Simulation summary

Compound  Space group  Case  expt.  Method  Remark  Result
NbNi9Ga2  #123  -  -  DFT (PBE)  doubtful: it includes the strain energy of another functional's geometry  formation energy -0.31 eV/atom
NbSiC2  #156  -  -  PET-OMat-S (machine-learned potential)  -  shear modulus (Hill average) 59.07 GPa; Young's modulus (Hill average) 160.3 GPa; elastic constant C11 312.6 GPa; elastic constant C12 107.2 GPa; elastic constant C13 119.3 GPa; elastic constant C33 368.4 GPa
LaYSc2O6  #8  -  -  DFT (LDA)  -  mean electron effective mass 1.34 m_e
Co3Ru2Si10  I4/mmm  -  -  DFT (r2SCAN)  -  computed band gap 0.00 eV
B5P3As2  #160  under biaxial strain of +2% in the (0001) plane  -  DFT (r2SCAN)  -  strain normal to the (0001) plane -0.357 %
alpha-cristobalite silicon dioxide  -  +2% (100) biaxial strain, out-of-plane dimension fixed  -  Tersoff (force field)  -  energy relative to the unstrained cell 3.229 meV/atom; mean in-plane stress, positive in tension 1.750 GPa
AlIn3PAs3  Amm2  -  -  DFT (PBE)  -  formation energy -0.29 eV/atom
rock-salt GeSe  Fm-3m  -  GeSe (Pnma): bulk modulus 37.9 GPa  DFT (PBEsol)  -  bulk modulus 67 GPa
Hf2Zr3CN4  #107  -1% uniaxial deformation along [110]  -  PET-OMat-S (machine-learned potential)  -  energy relative to the unstrained cell 1.769 meV/atom; uniaxial stress, positive in tension -4.756 GPa
Zr2SiGe3N8  #8  -  -  PET-OMAD-S (machine-learned potential)  -  volume 11.0 Å³/atom
α-CsCl  Pm-3m  -0.75% biaxial strain in the (111) plane  unstrained CsCl (Pm-3m): band gap 8.3 eV  GW (G0W0 from PBE)  -  computed band gap 7.95 eV
Cu4In3AlO8  #10  -1% uniaxial deformation along [001]  -  DFT (r2SCAN)  -  lattice constant a 5.574 Å; lattice constant b 3.193 Å; lattice constant c 11.56 Å; density 6.141 g/cm³; mean distance to the nearest neighbour 1.900 Å; shortest distance from Cu to its first shell of neighbours 1.829 Å